Calculated properties

## HfZrSi2O8 (space group I-4m2, no. 119)
PBEsol results
volume: 10.8 Å³ per atom

## BaTiO3 (space group Amm2, no. 38)
PBEsol results
volume: 12.8 Å³ per atom
measured: volume = 12.87 Å³/atom (diffraction)

## Ti2NbAl5 (space group Pmm2, no. 25), -1% biaxial strain in the (100) plane
PBE results
volume: 16.0 Å³ per atom

## MnFeNi (space group P3m1), -0.75% uniaxial strain along [0001]
PBE results
volume: 10.6 Å³ per atom

## La2TiO5 (space group Pnma), +0.8% uniaxial strain along [100]
PET-OMat-S+D3(BJ) (machine-learned potential) results
volume: 15.4 Å³ per atom
measured: unstrained La2TiO5 (Pnma): volume = 15.47 Å³/atom (diffraction)

## CdSnTe2 (space group P4mm)
rev-vdW-DF2 results
volume: 32.0 Å³ per atom

## Ni2Si (space group Pnma), +1% uniaxial strain along [001]
PET-OMAD-S (machine-learned potential) results
volume: 10.7 Å³ per atom
measured: unstrained Ni2Si (Pnma): volume = 10.87 Å³/atom (diffraction)

## Mg2SnTiO6 (space group P4/mmm, no. 123)
PBE results
volume: 12.2 Å³ per atom

## Cd2ZnF6 (space group P-3m1, no. 164)
LDA results
volume: 11.6 Å³ per atom

## ZrLiSiAs (space group P4/nmm, no. 129)
SevenNet-l3i5 (machine-learned potential) results
volume: 17.1 Å³ per atom

## InGaAlAs3 (space group P3m1, no. 156)
PET-OMat-S (machine-learned potential) results
volume: 25.6 Å³ per atom

## Sc4InN5 (space group I4/mmm, no. 139)
SevenNet-l3i5 (machine-learned potential) results
volume: 11.8 Å³ per atom

## CuSn3O4 (space group P4mm, no. 99)
rev-vdW-DF2 results
volume: 16.7 Å³ per atom

## HfTiSiGe (space group Pm)
PBEsol results
volume: 16.2 Å³ per atom

## MnCdCu4Si2Se8 (space group Pm, no. 6)
PET-OMat-S+D3(BJ) (machine-learned potential) results
volume: 21.6 Å³ per atom

## InScO3 (space group P6_3/mmc, no. 194)
PBE results
volume: 13.2 Å³ per atom

## RbNa3Mn2F12 (space group P-4m2, no. 115)
PBE+U results
volume: 14.7 Å³ per atom

## Ca7La (space group P-6m2, no. 187)
WC results
volume: 39.0 Å³ per atom

## ScGe2SbSe5 (space group P3m1, no. 156)
LDA results
volume: 23.4 Å³ per atom

## TaNbO5 (space group Pmc2_1, no. 26), -1.5% biaxial strain in the (001) plane
PET-OMAD-S (machine-learned potential) results
volume: 16.9 Å³ per atom

## Sn3Bi2 (space group Pn-3m, no. 224)
LDA results
volume: 36.4 Å³ per atom

## W2GeSiO8 (space group Imm2, no. 44)
r2SCAN results
volume: 9.9 Å³ per atom

## Sn5STe4 (space group I4/mmm)
PBE results
volume: 31.4 Å³ per atom

## Ti2CuAl (space group Pmmm, no. 47)
PBEsol results
volume: 14.7 Å³ per atom